First-principles data

r²SCAN+rVV10 run on cinnabar HgTe (space group P3_121) finished: bulk modulus = 27 GPa [experiment: HgTe (phase not stated): bulk modulus 47.6 GPa (4 K, adiabatic)]
r²SCAN+U run on KFeI4 (space group I41/a) finished: net magnetic moment = 0.00 μB per atom
DFT-r2SCAN run on FeSb2 (space group Pnnm) finished: density = 7.87 g/cm³, energy above competing phases = 74 meV/atom, cohesive energy = 3.18 eV/atom, states at Fermi level = 0.17 per eV per atom [experiment: density 8.27 g/cm³ (marcasite, from X-ray cell)]
DFT-r2SCAN run on Ir2NiHf (space group Fm-3m) finished: largest atomic moment = 1.22 μB, magnetisation = 0.00 T, size of the spin polarisation at Fermi level = 0.0 %, lead of parallel spins over the best other order = -62 meV per magnetic atom
DFT-PBE run on VTi2O6 (space group P4_2/mnm) finished: formation energy = -2.76 eV per atom
DFT-PBE run on WTm2O6 (space group P312) finished: density = 8.54 g/cm³, energy above competing phases = 98 meV/atom
DFT-r2SCAN run on MgAuGa2 (space group P63mc) finished: net magnetic moment = 0.00 μB per atom
DFT-r2SCAN run on ZnIr4Gd (space group P-6m2) finished: shear modulus = 92 GPa, Young's modulus = 243 GPa
DFT-r2SCAN run on HgSbI (space group Imma) finished: density = 7.16 g/cm³, energy above competing phases = 69 meV/atom, cohesive energy = 1.58 eV/atom
DFT-r2SCAN run on RuTlKF6 (space group I-4m2) finished: net magnetic moment = 0.00 μB per atom
DFT-r2SCAN run on KRe2P2 (space group I4/mmm) finished: net magnetic moment = 0.00 μB per atom
r²SCAN+rVV10 run on AlBiO3 (space group R-3) finished: volume = 14.1 Å³ per atom
r²SCAN+rVV10 run on CuSr2F6 (space group Cmce) (remark: the magnetic order is undecided) finished: largest atomic moment = 0.76 μB, magnetisation = 0.09 T, lead of parallel spins over the best other order = 0.0 meV per magnetic atom
GW (G0W0@HSE06) run on K2PdAs2 (space group Cmcm), start: HSE06 finished: computed band gap = 1.50 eV
DFT-r2SCAN run on TaSr2SbO6 (space group I4/m) finished: net magnetic moment = 0.00 μB per atom
r²SCAN+rVV10 run on YSiTe3 (space group P2_1/c) finished: volume = 30.2 Å³ per atom
r²SCAN+rVV10 run on TaGaCl6 (space group R3) finished: net magnetic moment = 0.00 μB per atom
r²SCAN+rVV10 run on GeI (space group P-3m1) finished: density = 4.93 g/cm³, energy above competing phases = 69 meV/atom, cohesive energy = 2.92 eV/atom, states at Fermi level = 0.04 per eV per atom
DFT-r2SCAN run on LaNi4P3 (space group P4/mmm) finished: net magnetic moment = 0.00 μB per atom
DFT-HSE06 run on Ga2Sr3P4 (space group C2/c) finished: computed band gap = 1.76 eV
PBE+U linear response run on MoNiLiCl6 (space group P222_1), transition: Néel finished: Curie-Weiss temperature by linear response = -218 K
r²SCAN+D4 run on SiClF3 (space group R3m) finished: net magnetic moment = 0.00 μB per atom
r²SCAN+rVV10 run on antifluorite ReK2Cl6 (space group Fm-3m) finished: net magnetic moment = 0.00 μB per atom
DFT-HSE06 run on CsHgF (space group P4/nmm) finished: computed band gap = 1.29 eV
DFT-r2SCAN run on Cr2MgLi2O8 (space group P-3) finished: formation energy = -2.19 eV per atom
DFT-PBE run on ZnCs3Cl5 (space group I4/mcm) finished: volume = 36.7 Å³ per atom [experiment: volume 34.39 Å³/atom (292 K, diffraction)]
DFT-HSE06 run on Ag3Sr2BaP3 (space group P-62m) finished: computed least direct gap = 0.69 eV
r²SCAN+rVV10 run on NaCuHfSe3 (space group Cmcm) finished: computed band gap = 0.55 eV [experiment: NaCuHfSe3 (P21/m): band gap 1.3 eV (powder, diffuse reflectance)]
DFT-r2SCAN run on Eu2C6SF (space group P3m1) finished: density = 5.24 g/cm³, energy above competing phases = 33 meV/atom, cohesive energy = 6.50 eV/atom, states at Fermi level = 0.22 per eV per atom
DFT-r2SCAN run on NbTa2UC4 (space group R-3m) (remark: the magnetic order is undecided) finished: net magnetic moment = 0.17 μB per atom
r²SCAN+rVV10 run on Tl4InS3 (space group I4/m) finished: shear modulus = 10 GPa, Young's modulus = 27 GPa
DFT-r2SCAN run on Bi2Sr4O (space group I4mm) finished: electronic permittivity by r2SCAN = 8.08